Computed values

Crystal, Symmetry, System, lab value, Theory, Remark, Result
TiTaVC2, R3m, -, -, PBEsol, -, atomic volume 11.3 Å^3/atom
SrPd2P2, Fmmm, -, -, LDA, -, density of states within about 0.4 eV of the Fermi energy 0.380 states/eV per atom
B2 TiRu, Pm-3m, at 6 GPa, -, r2SCAN, without LO-TO splitting, highest optical phonon frequency at Γ 243 1/cm
NaScS2, R-3m, -, -, HSE06, -, calculated energy gap 2.69 eV
LiPd, P-6m2, -, -, PBEsol, without LO-TO splitting, highest optical phonon frequency at Γ 416 1/cm
CaF2-type nickel disilicide, -, "-2.25% uniaxial strain along [001], other dimensions held", -, PBE, -, basal-plane ρλ 12.53 10⁻¹⁶ Ω m²; out-of-plane (c-axis) ρλ product 13.56 10⁻¹⁶ Ω m²; energy difference ΔE with respect to the unstrained lattice 3.759 meV/atom; stress along the uniaxial loading direction (positive for tension) -4.053 GPa
Ti2AlC MAX phase, P63/mmc, -, -, r2SCAN, -, atomic volume 13.9 Å^3/atom
AgLi, I41/amd, -, "a = 3.961, c = 8.283 Å (powder diffraction); AgLi (CsCl type, Pm-3m): density 5.99 g/cm³", PBEsol, -, volumetric mass density 6.135 g/cm^3; average nearest-neighbour interatomic distance 2.768 Å; cell parameter a 3.915 Å; c lattice constant 8.111 Å; average Li-site bond length (12 nearest neighbors) 2.802 Å